Simulation summary

| compound | symmetry | system | functional | volume [Å³/atom] | experiment |
|---|---|---|---|---|---|
| HfGeSiTe6 | P2 | - | MACE-MPA-0 (machine-learned potential) | 55 | - |
| Hg2AsI | R3m | - | LDA | 32 | - |
| hafnium titanium iodide HfTiI8 | C2 | - | MACE-MPA-0+D3(BJ) (machine-learned potential) | 38 | - |
| Cd5S4Se | Cm | +3% (010) biaxial strain | Stillinger-Weber (force field) | 27 | - |
| fcc Au | - | -0.8% strain applied along the [001] axis | EAM (force field) | 17 | unstrained Au (Fm-3m): volume 16.88 Å³/atom (293 K, diffraction) |
| intermetallic Mg10LiPb | P-62m | - | GGA-PBEsol | 23 | - |
| Zr4Al2CN | P-3m1 | - | PET-OMat-S (machine-learned potential) | 17 | - |
| cadmium mercury sulfide CdHgS2 | Pmm2 | -3% (100) biaxial strain | GGA-PBE | 26 | - |